Simulation summary

1. Ta2WMoSi8 [Cmm2]: PET-OMAD-S (machine-learned potential) bulk modulus 190 GPa
2. Ga2AlN3 [Imm2], neutral interstitial O, 30-atom cell: revPBE calculated widest gap near the Fermi level 2.404 eV, calculated gap between filled and empty levels 2.404 eV [experimental value: Ga2AlN3 (alloy, P63mc): band gap 4.09 eV (film, photoluminescence peak)]
3. Ga2PAs [Cm], neutral P-site vacancy, under -0.75% of biaxial strain in the (11-20) plane ({110} on the underlying cubic axes), 36-atom cell: DFT (PBEsol) (remark: doubtful) net spin moment of the cell 0.444 μB, largest spin moment on one atom 0.026 μB
4. fluorite-type BaF2: DFT (PBEsol) lattice constant a 6.131 Å, density 5.054 g/cm³, mean distance to the nearest neighbour 2.655 Å, mean distance from Ba to its 8 nearest neighbours 2.655 Å [experimental value: a = 6.2 Å (cF12), density 4.886 g/cm³ (fluorite, 298 K, X-ray density)]
5. YTaSi2 [Pmc21]: LDA+SOC density of states within about 0.4 eV of the Fermi level 0.341 states/eV per atom
6. WMo4 [C2/m], Ta on the Mo site (next to 6 Mo and 2 W), 12.5% Ta: DFT (PBE) density of states within about 0.4 eV of the Fermi level 0.541 states/eV per atom
7. galena (PbS) [Fm-3m], (001) surface, 9.0 Å film: revTPSS (remark: doubtful: it includes the strain energy of another functional's geometry) surface energy 0.28 J/m²
8. CdZnTe2 [P-4m2], Hg on the Cd site, 1 in 8: DFT (PBE) calculated widest gap near the Fermi level 0.628 eV, calculated gap between filled and empty levels 0.628 eV
9. hcp Co(0001) surface [P6_3/mmc], 11.9 Å film: EAM (force field) surface energy 2.31 J/m² [experimental value: Co (β (HCP), P63/mmc): mean surface energy 2.1 J/m²]
10. hcp Ag(0001) surface [P6_3/mmc], 4.8 Å film: SCC-DFTB (tight binding) density of states within about 0.2 eV of the Fermi level 0.348 states/eV per atom
11. InAl3N4 [P3m1]: DFT (PBEsol) volume 11.6 Å³ per atom
12. TiGe2SiO8 [Pmmn]: PBEsol+U mean electron effective mass 0.80 electron masses
13. CsRbTeBr6 [F-43m]: PBE+D3(BJ) (remark: doubtful: it includes the strain energy of another functional's geometry) formation energy -1.31 eV per atom
14. Sc3Y2N5 [I4/mmm]: DFT (PBE) lattice constant a 3.328 Å, lattice constant c 23.31 Å, density 4.925 g/cm³, mean distance to the nearest neighbour 2.254 Å, shortest distance between two atoms 2.191 Å
15. BeSiCTe [R3m]: DFT-LDA calculated band gap 0.00 eV
16. rutile VO2, neutral O-site vacancy, 24-atom cell: DFT (PBEsol) density of states within about 0.4 eV of the Fermi level 0.570 states/eV per atom, spin polarisation near the Fermi level 48.86 %, net spin moment of the cell 8.029 μB, largest spin moment on one atom 0.953 μB
17. Al2InGa3Sb6(010) surface [Cm], 13.1 Å film: LAK (remark: doubtful: it includes the strain energy of another functional's geometry) surface energy 0.59 J/m²
18. Pd(111) surface [Fm-3m], 6.8 Å film: r2SCAN meta-GGA calculated band gap 0.00 eV [experimental value: bulk Pd (Fm-3m): band gap 0 eV (a metal, no gap)]
19. Mg2In [P-62m], Au on the Mg site (12-fold site), 16.7% Au: r2SCAN+D3(BJ) density of states within about 0.4 eV of the Fermi level 0.331 states/eV per atom
20. AlIn5Ga2Te3Se5 [Pm]: r2SCAN+D3(BJ) hole mass (harmonic mean over directions) 0.260 m_e, energy of mixing from In6Ga2Te3Se5 and Al6Ga2Te3Se5 in the Pm structure 3.461 meV/atom
21. Bi2SSeTe [R3m]: PBE+D3(BJ) (remark: doubtful: the gap is so narrow that the bands may be inverted) hole mass (harmonic mean over directions) 0.170 m_e
22. RbKH2(11-20) surface [R-3m], 8.3 Å film: DFT (PBE) distance between the film's outermost nuclei 6.314 Å, shortest distance between two atoms 2.678 Å
23. CuS, freestanding sheet: DFT (PBE) work function 4.88 eV
24. TaNbO5(010) surface [Cm], 3.8 Å film: DFT (PBEsol) electron affinity 3.98 eV